| compound | space group | system | method | calculated smallest direct gap [eV] | measured |
|---|---|---|---|---|---|
| cubic SrHfO₃ | - | - | HSE06@PBE | 5.862 | SrHfO3 (Pnma): band gap = 6.1 eV (film, spectroscopic ellipsometry) |
| ZnTe | F-43m | -1.6% uniaxial strain along [001] | DFT (PBE) | 1.041 | unstrained ZnTe (sphalerite, F-43m): band gap = 2.2 eV |
| Al₄AsP₃ | P-43m | - | PBE0@PBE | 2.606 | - |
| Ca₂ZrTiO₆ | Fm-3m | - | hybrid DFT (HSE06) | 4.061 | - |
| TaNbO5 | P2/m | +2.4% biaxial strain in the (001) plane | DFT (r2SCAN) | 3.034 | - |
| As4N3F3 | C2/m | - | DFT (PBEsol) | 0.623 | - |
| In₈Se₇S | P3m1 | - | HSE06@PBE | 0.870 | - |
| chalcopyrite AgAlTe₂ | - | using the AgGaTe₂ cell parameters | revPBE+D3(BJ) | 1.250 | unstrained AgAlTe2 (chalcopyrite, I-42d): band gap = 2.27 eV (300 K) |
| Hf2ZrSnO8 | I-42m | - | optB88-vdW | 3.942 | - |
| Zr₃GeO₈ | Immm | +2% uniaxial strain parallel to [010] | GW (G0W0@PBE) | 3.447 | - |
| SrAl₂HfO₆ | Imm2 | - | DFT (r2SCAN) | 4.614 | - |
| BaSr₂P₂O₈ | R-3m | - | HSE06@PBE | 7.225 | - |
| BiCu₃S₃ | R-3 | (0001) biaxial strain, ε = -0.8% | DFT (PBE) | 0.686 | BiCu3S3 (P212121): smallest direct gap = 1.18 eV (film, 80 K, optical absorption onset) |
| CdHgZnS₃ | P3m1 | (0001) biaxial strain, ε = -3.6% | DFT (PBEsol) | 0.338 | - |
| CdSeO₄ | Cmcm | - | HSE06@PBE | 3.841 | - |
| Sb₂Se₂Te | R-3m | (0001)-plane biaxial strain: +3%, cell clamped out of plane | r2SCAN+D4 | 0.381 | - |
| SiGeCO₆ | P2 | - | DFT (PBE) | 4.229 | - |
| GaScO₃ | R3 | - | r2SCANh | 5.594 | - |
| GeSiO4 | P21 | on the lattice of SnSiO4 | DFT (PBEsol) | 4.086 | - |
| Ge3Br2I4 | P-3m1 | -2% biaxial strain in the (0001) plane | HSE06@PBE | 1.872 | - |
| Ba₂ZrTiO₆ | P4/mmm | at 2.5 gigapascals | DFT (PBE) | 2.006 | - |
| Hf3ZrO8 | Amm2 | +2% uniaxial strain along [001] | DFT (PBEsol) | 4.482 | - |
| Ge3N4 | I-43d | -2.25% biaxial strain in the (110) plane | r2SCAN+D3(BJ) | 2.380 | - |
| InGa2Al3As6 | P31m | - | PBE+D3 | 0.741 | - |
| TiSiO4 | Cmmm | - | GLLB-SC | 3.014 | - |
| calcite-type GaBO₃ | - | - | hybrid DFT (HSE06) | 6.226 | - |
| cubic perovskite KZnF3 | Pm-3m | - | hybrid DFT (HSE06) | 7.377 | - |
| YSc₄InN₆ | Cm | - | HSE03 | 1.412 | - |
| chalcopyrite AgGaS₂ | I-42d | - | hybrid DFT (HSE06) | 2.180 | band gap = 2.7 eV (300 K, thermal gap) |
| α-LiH₂N | - | at 4 gigapascals | DFT (PBEsol) | 3.883 | - |
| Ba₂SrTi₃O₉ | Cmmm | -2.4% uniaxial strain parallel to [010] | DFT (r2SCAN) | 2.233 | - |
| InGaAlAs₃ | Cm | using the InGaAlP₃ cell parameters | DFT (PBEsol) | 1.214 | - |